Q: What does DFT-HSE06 give for Cs3Li2CuSeS2 in Pmma, orthorhombic?
A: The theoretical band gap is 2.9 eV.

Task: estimate the DD-RSH-CAM with spin-orbit coupling result for Ca4MgTe5 in R-3m, rhombohedral.
Answer: theoretical band gap 2.5 eV

Task: estimate the rev-vdW-DF2 result for AgGa6Br6Cl5 in P1, triclinic.
Answer: theoretical band gap 1.9 eV

Q: What does DFT-HSE06 give for Cd29In2Se24S8 in P-42m, tetragonal?
A: The theoretical band gap is 1.6 eV.

Q: What does DFT-HSE06 give for Ba2ZnO3 in Imm2, orthorhombic?
A: The theoretical band gap is 2.6 eV.

Q: What does r2SCAN+rVV10 give for divanadium pentoxide (V2O5) in I-4, tetragonal?
A: The theoretical band gap is 1.0 eV.
In the lab, V2O5 (orthorhombic layered (Pmmn)) shows an optical gap of 2.38 eV (optical reflectance).

Q: What does DFT-HSE06 give for GdZn2RuN16H32Cl8 in P2/m, monoclinic?
A: The theoretical band gap is 0.8 eV.

Task: estimate the DFT-r2SCAN result for beryllium monoxide (BeO) in R3m, rhombohedral.
Answer: theoretical band gap 8.5 eV
In experiments on BeO (P63mc), the band gap is 10.4 eV.

Task: estimate the DFT-HSE06 result for zircon-type NbBO4.
Answer: theoretical band gap 4.3 eV

Task: estimate the DFT-HSE06 result for Er2Pt2O7 in Fd-3m (remark: 4f levels left out).
Answer: theoretical band gap 3.2 eV

Task: estimate the DFT-r2SCAN result for Ti4GaAlC3 in P2/m.
Answer: theoretical band gap 0.0 eV

Q: What does r2SCAN+rVV10 give for RbK3AcBi3S8 in R32, rhombohedral (treated as non-magnetic)?
A: The theoretical band gap is 2.1 eV.